ZrTaFeAl3 (R3m)
functional: LDA
cell volume per atom: 15 Å³ per atom

trigonal BaSr2Al2MoO9 (P-3m1)
functional: PET-MAD-S 1.6+D3(BJ) (machine-learned potential)
cell volume per atom: 12 Å³ per atom

NaLuO2 (P63/mmc), at 4 GPa
functional: rev-vdW-DF2
cell volume per atom: 13 Å³ per atom

tetragonal Hf4RhZn (P4/mmm)
functional: GGA-PBEsol
cell volume per atom: 19 Å³ per atom

tetragonal NbNi (P4/nmm)
functional: GGA-PBEsol
cell volume per atom: 14 Å³ per atom

monoclinic SrScCuTe3 (P2_1/m)
functional: PET-OMat-S (machine-learned potential)
cell volume per atom: 29 Å³ per atom

ZnInGe3 (Cm)
functional: GGA-PBEsol
cell volume per atom: 20 Å³ per atom

monoclinic Zr6ScGa2P3 (C2/m)
functional: HISS
cell volume per atom: 20 Å³ per atom

CdSiP2 (I-42d), +0.5% uniaxial strain along [100]
functional: PET-OMAD-S (machine-learned potential)
cell volume per atom: 21 Å³ per atom

orthorhombic Ba2NaO3 (Immm)
functional: MACE-MPA-0 (machine-learned potential)
cell volume per atom: 19 Å³ per atom

dhcp Pd (P63/mmc), +0.8% uniaxial strain along [11-20]
functional: HSE
cell volume per atom: 15 Å³ per atom
experiment: unstrained Pd (Fm-3m): volume = 14.71 Å³/atom (diffraction)

orthorhombic Ti3RuPt2Fe3Al3 (Imm2)
functional: PET-OMat-S (machine-learned potential)
cell volume per atom: 14 Å³ per atom